{"compound": "RuTi", "space_group": "Pm-3m, #221", "measured": "formation enthalpy = -154 kJ/mol (by calorimetry)", "method": "RPBE on rescaled r²SCAN geometries", "heat of formation [eV/atom]": -0.74}
{"compound": "freestanding Hf0.5Zr0.5O2 membrane with (-101) faces and 3 cation layers, derived from the monoclinic P21/c polymorph", "system": "Hf and Zr in alternate planes, bare", "method": "r²SCAN+rVV10", "remark": "not checked against measurements; the film left that phase as it relaxed, and what it became depends on the search", "⟨d_bond⟩ in cation layer 1 from the surface (both faces averaged) [angstrom]": 2.070, "⟨d_bond⟩ in cation layer 2 from the surface (both faces averaged) [angstrom]": 2.128}
{"compound": "the gas-phase dissociation SiMe3(CH2Ph) → SiMe3 + CH2Ph", "method": "B2GP-PLYP-D3(BJ)//ωB97X-D3(BJ)", "remark": "not checked against measurements; spin-contaminated", "BDE at 0 K [eV]": 3.55}
{"compound": "bare Ru(0001)", "system": "reaction Ru(tmm)(CO)3 → Ru(tmm)(CO)3* (between the inhibitors; Ru(tmm)(CO)3 = tricarbonyl(trimethylenemethane)ruthenium) at a full inhibitor layer of isopropanol (bound by iPrOH → C3H7O* + ½ H2; 3.8 per nm²), 1.57 nm² cell, gas at 10 Pa", "method": "transition-state theory on rev-vdW-DF2//r²SCAN+rVV10", "remark": "not checked against measurements; from a constrained structure, not a true saddle; the top may be a constrained point on the way into the layer; with estimated vibrations", "log10 of the rate constant from the adsorbed state in s⁻¹ at 250 °C": -0.2}
{"compound": "gas-phase reaction SnH3(SiMe3) → SnH2 + SiHMe3", "method": "PBE0-D3(BJ)", "remark": "not checked against measurements", "ΔH_rxn at 298 K [kJ mol⁻¹]": 109.4, "ΔS(298 K, 1 bar) for the reaction [J/(mol K)]": 146}
{"compound": "InP (F-43m) with Te replacing 1.56% of the P atoms (3.1×10²⁰ cm⁻³)", "system": "periodic array of neutral dopants, at the undoped r2SCAN+rVV10 lattice, no spin-orbit coupling", "method": "LAK on r²SCAN geometries", "remark": "not checked against measurements", "free-electron density normalized to the dopant density (n/N_dop)": 1}
{"compound": "monoclinic (P21/c) ZrO2 with Sc on 12.5% of the cation sites and compensating vacancies on 3.12% of the O sites", "system": "stress-free, one quasi-random Zr28Sc4O62 cell", "method": "r²SCAN+rVV10", "effective coordination number of scandium": 6.1, "mean bond length of scandium atoms [angstrom]": 2.124, "effective coordination number of zirconium": 6.5, "mean bond length of zirconium atoms [angstrom]": 2.134, "effective coordination number of oxygen": 3.4, "mean bond length of oxygen atoms [angstrom]": 2.135}
{"compound": "CH3CH2C adsorbed on N-terminated ε-TaN(10-11)", "method": "rev-vdW-DF2", "net QTAIM charge on the adsorbate [e]": -1.12, "Δφ on adsorption at 1.12 nm² per adsorbate [eV]": -0.30, "highest unscaled harmonic adsorbate frequency ω_max [cm⁻¹]": 3007}
{"compound": "the reaction Co(EtCp)* + O* → Co(cyclo[C(CHCH3)CHCHCHCH])* + OH* on Co(0001)", "method": "rev-vdW-DF2", "remark": "this method puts whole depositions too far uphill", "energy change of the surface reaction, each species adsorbed on its own [eV]": 0.44}
{"compound": "ε-titanium(II) hydride", "space_group": "I4/mmm, #139", "method": "optB88-vdW//rev-vdW-DF2", "remark": "not checked against measurements", "free energy of formation at 200 °C from solid titanium and H2 gas at 1 bar, with harmonic phonons [eV/atom]": -0.266, "free energy of formation at 300 °C from solid titanium and H2 gas at 1 bar, with harmonic phonons [eV/atom]": -0.216, "free energy of formation at 400 °C from solid titanium and H2 gas at 1 bar, with harmonic phonons [eV/atom]": -0.166}
{"compound": "model SiOCH: methylated a-SiO2, 2.8 Si-CH3 nm⁻², 1.4 OH nm⁻²", "system": "reaction O-H* + Hf(MeCp)2Me2 → O-Hf(MeCp)Me2* + MeCpH (Hf(MeCp)2Me2 = dimethylbis(methylcyclopentadienyl)hafnium), 1.45 nm² cell, gas at 10 Pa", "method": "transition-state theory on optB88-vdW//r²SCAN+rVV10", "remark": "r2SCAN+rVV10 missed its lab check on sticking probabilities; one patch of a glass that a learned potential made; the slab may have a lower form; with estimated vibrations", "log10 of the site-normalised net rate (s⁻¹) at 150 °C, parallel reactions not considered": -5.1, "log10 of the site-normalised net rate (s⁻¹) at 250 °C, parallel reactions not considered": -4.6, "log10 of the site-normalised net rate (s⁻¹) at 350 °C, parallel reactions not considered": -4.3, "log10 of the site-normalised net rate (s⁻¹) at 450 °C, parallel reactions not considered": -4.0}
{"compound": "the gas-phase dissociation AlMe(NHMe) → AlMe + NHMe", "method": "ωB97M-V//ωB97X-D3(BJ)", "remark": "not checked against measurements", "BDE at 0 K [eV]": 2.51}
{"compound": "W at the Rh(111)/β-Si3N4(0001) coincidence interface", "system": "substituting for Rh 0.9 Å from the interface plane, one solute atom per 1.56 nm², matched at 25:3 surface cells, rotated by 30°, Si3N4 strained by 2% and 2%", "method": "r2SCAN meta-GGA", "remark": "not checked against measurements; an idealized interface, with no sites tried inside the Si3N4", "solute binding energy relative to a substitutional site in bulk Rh, negative if bound [eV]": -0.20}
{"compound": "aqueous conversion of [Hf(C2H4NO2)(OH)3(H2O)2] (distorted pentagonal bipyramidal, singlet, ligand bound by 1 O on N and 1 carbonyl O, protonated at amide N) to [Hf(C2H4NO2)(OH)3] (trigonal bipyramidal, singlet, ligand bound by 1 O on N and 1 carbonyl O, protonated at amide N)", "system": "balanced by liquid water; ligand, in any protonation state: acetohydroxamate", "method": "ωB97M-V/SMD//B3LYP-D4 with no outer waters", "remark": "not checked against measurements", "change in standard Gibbs free energy at 25 °C [kJ mol⁻¹]": -1.0}
{"compound": "InGaZnO4", "space_group": "P2/m", "system": "Pt on Ga's site, Ga and Zn ordered in rows, charge +2, spin 1/2, about C1 symmetry, nucleus: O with 1 Pt at 1.91 Å, 1 Ga at 1.93 Å and 1 Zn at 2.11 Å, 1.91 Å from the atom with the most spin", "method": "r²SCAN on HSE06 geometries", "remark": "in a test radical the isotropic part was over 25% off the all-electron value", "isotropic hyperfine interaction with the oxygen-17 nucleus [MHz]": -38.5, "¹⁷O anisotropic HFCC A_aniso (A∥ = A_iso + 2A_aniso) [MHz]": -20.3}
{"compound": "the reaction Al(CH3)2ClF* → Al(CH3)2Cl* + F* on Al-terminated Al3Ta(110)", "method": "r²SCAN+rVV10//rev-vdW-DF2", "remark": "this method puts whole depositions too far uphill", "energy change of the surface reaction, each species adsorbed on its own [eV]": 0.17}
{"compound": "wurtzite aluminium nitride", "space_group": "P6_3mc, #186", "system": "gallium dopant on an aluminum site (Ga_Al), neutral, 1e20 defects/cm³, averaged over directions", "method": "r²SCAN + T-matrix and Boltzmann transport", "remark": "this method missed its lab check", "lattice thermal conductivity suppression (1 − κL/κL,0) at 300 K [%]": 47, "additional thermal resistivity at 300 K [m K/kW]": 2.5}
{"compound": "asymmetric 27.8° grain boundary (2 -8 7)/(-10 4 1) (Σ13) in L12 Al3Li", "method": "r2SCAN meta-GGA", "maximum interstitial hole radius, hole centre to nearest atom centre [angstrom]": 2.26}
{"compound": "Al/1H-MoSe2 free-standing monolayer with one Se2 double vacancy, both Se atoms of a column removed (one Al atom)", "method": "r²SCAN+rVV10", "remark": "this method missed its lab check", "E_sheet + E_free atom − E_sheet+atom at the most stable site [eV]": 2.54, "ETS (through-sheet penetration, free atom = 0) [eV]": -1.00, "adsorption energy at the most stable site relative to bulk Al, negative if more stable than the bulk [eV]": 1.19, "E_f of the penetration transition state (μ_Al = bulk Al) [eV]": 2.74, "energy at the most stable site relative to an adatom on the pristine sheet [eV]": -1.18, "saddle-point energy for permeation through the sheet, relative to an adatom on the pristine sheet [eV]": 0.37}
{"compound": "interstitially N-doped (110) twin boundary in MnP-type NiSi", "system": "2.94 solute atoms per nm²", "method": "r²SCAN + Landauer transport", "remark": "this method missed its lab check on pure metals' clean boundaries", "increase in resistance-area product over the clean boundary [fΩ m²]": 0.72, "AR [fΩ m²]": 1.89, "average electron reflection coefficient [%]": 53.4, "Landauer conductance per unit cross-sectional area [×10¹⁵ S/m²]": 0.2820}
{"compound": "amorphous 4:2:3 indium-gallium-zinc oxide", "system": "O atom (bonded to 2 In, 1 Ga and 1 Zn; 2.85 Å from the defect) at an O vacancy holding one H (charge +1; as H on metal; the missing O was bonded to 1 In, 1 Ga and 2 Zn; nearest metals Ga at 1.7 Å, Zn at 2.1 Å, In at 2.5 Å, Zn at 2.8 Å and Zn at 3.5 Å)", "method": "r2SCAN meta-GGA", "remark": "not checked against measurements; a learned potential made the glass; without the cell's charged background, about 0.2 eV higher per unit of positive charge; with the core hole its sign may differ", "initial-state ΔBE(O 1s) vs. the O mean in the defect-free film [eV]": 0.29, "initial-state O 1s core-level shift (CLS) from the same atom's binding energy in the pristine structure [eV]": 0.10}
{"compound": "ditantalum carbide", "space_group": "P-3m1, #164", "system": "cobalt dopant on a carbon site (Co_C)", "method": "optB86b-vdW on r²SCAN geometries", "remark": "not checked against measurements", "dissolution energy of Co with bulk Co and diamond as reference states [eV]": 5.61}
{"compound": "transition state of the gas-phase ligand exchange Ni(CH2CHCH2)Cp + AlCl3 → NiCpCl + Al(CH2CHCH2)Cl2", "system": "singlet path, step 1 of 2", "method": "ωB97X-D3(BJ)", "remark": "spin-contaminated", "d(Ni–C) for the bond broken by the reaction [angstrom]": 1.98, "Mayer bond order for the nickel–carbon bond that undergoes cleavage in the reaction": 1.48, "d(Al–Cl) for the bond broken by the reaction [angstrom]": 2.16, "Mayer bond order for the aluminum–chlorine bond that undergoes cleavage in the reaction": 0.95, "distance between the Ni and Cl atoms that become bonded in the reaction [angstrom]": 2.78, "MBO of the Ni–Cl bond that forms in the reaction": 0.20}
{"compound": "amorphous HfO2 with 6.7 OH per nm²", "system": "reaction Ru(tmm)(CO)3 → Ru(tmm)(CO)2* + CO (Ru(tmm)(CO)3 = tricarbonyl(trimethylenemethane)ruthenium) at a full inhibitor layer of (dimethylamino)trimethylsilane (bound by SiMe3(NMe2) + H* → SiC3H9* + C2H7N; 2.5 per nm²), less one molecule per cell,, 1.19 nm² cell, gas at 10 Pa", "method": "transition-state theory on optB88-vdW//r²SCAN+rVV10", "remark": "not checked against measurements; an unconfirmed saddle; one patch of a glass that a learned potential made; the top may be a constrained point on the way into the layer; with estimated vibrations", "Arrhenius parameter Ea for the rate constant from the adsorbed state at 250 °C [eV]": 1.89, "log10 of the rate constant from the adsorbed state in s⁻¹ at 250 °C": -5.0, "log10 of the backward rate constant (s⁻¹) at 250 °C": 6.8, "log10 of the reaction probability at 250 °C": -14.4}
{"compound": "amorphous Si3N4 with 4.3 NH2 and 4.3 NH per 100 Å² of surface", "system": "SnCl4 adsorbed, 1.16 nm² cell", "method": "transition-state theory on ωB97M-V//r²SCAN+rVV10", "remark": "not checked against measurements; one patch of a glass that a learned potential made; the slab has a lower form", "Arrhenius activation energy Ea,des for desorption of the intact molecule, T = 250 °C [eV]": 1.44, "150 °C rate constant for desorption as the intact molecule, as log10(k/s⁻¹)": 0.7, "250 °C rate constant for desorption as the intact molecule, as log10(k/s⁻¹)": 4.0, "350 °C rate constant for desorption as the intact molecule, as log10(k/s⁻¹)": 6.2, "450 °C rate constant for desorption as the intact molecule, as log10(k/s⁻¹)": 7.8}
{"compound": "K atom adsorbed on the surface of a freestanding 1T-HfS2 monolayer", "method": "HSE06 hybrid DFT", "remark": "depends on the cell's size; not checked against measurements", "neutral defect formation energy referenced to bcc K [eV]": -1.61}
{"compound": "amorphous 1:3:6 indium-gallium-zinc oxide", "system": "O atom (bonded to 1 In, 1 Ga and 1 Zn; 2.84 Å from the defect) at an O vacancy holding one H (charge -1; as H on metal; the missing O was bonded to 1 Ga and 2 Zn; nearest metals Ga at 1.5 Å, Zn at 1.7 Å, Zn at 1.8 Å, Zn at 2.7 Å and Ga at 3.3 Å)", "method": "r2SCAN meta-GGA", "remark": "such values missed their lab check; a learned potential made the glass; metals trap two of the electrons, and in HSE06 such forms are almost never as stable as charge +1", "¹⁷O quadrupolar coupling constant C_Q [MHz]": 4.66, "asymmetry parameter of the nuclear quadrupole interaction": 0.60}
{"compound": "5-coordinated surface site of GaF3 (01-12)", "system": "ligand transfer F* + AlCl(CH3)2 → Cl* + AlF(CH3)2, which hands Cl to a top Ga atom (originally bonded to 5 F), 2.01 nm² cell", "method": "r²SCAN+rVV10", "remark": "not checked against measurements", "adsorption energy before reaction (negative if bound) [eV]": -2.33}
{"compound": "gas-phase fragmentation of the AlBrI2⁻ anion to AlBrI⁻ and atomic iodine", "method": "ωB97M-V//ωB97X-D3(BJ)", "remark": "not checked against measurements", "dissociation energy D_0 [eV]": 2.28}
{"compound": "(Nb, N) co-substituted perovskite SrHfO3 (1 Nb on Hf sites and 1 N on O sites per 8 formula units)", "system": "lowest arrangement found, stress-free, space group P1", "method": "r²SCAN+rVV10", "remark": "not checked against measurements", "O contribution to the conduction band minimum": 0.10}
{"compound": "an antiparallel bilayer of SnS2 sliding from AbC AcB to AbC BaC stacking", "system": "under a vertical pressure of 8 GPa, sites lettered from the bottom, anions in capitals", "method": "HSE06-D3(BJ) on r²SCAN+rVV10 geometries", "remark": "not checked against measurements", "change in the potential step ΔV = V(vacuum above) − V(vacuum below) [mV]": -147.7, "2D switchable OOP polarization (half the absolute change in dipole moment per area) [pC/m]": 0.654}
{"compound": "encounter complex in the gas-phase silyl-transfer reaction between IrCl3 and Si2H6 yielding Ir(SiH3)Cl2 and SiH3Cl", "system": "triplet", "method": "ωB97X-D3(BJ)", "distance between the Si and Cl atoms that become bonded in the reaction [angstrom]": 3.35, "MBO of the Si–Cl bond that forms in the reaction": 0.06}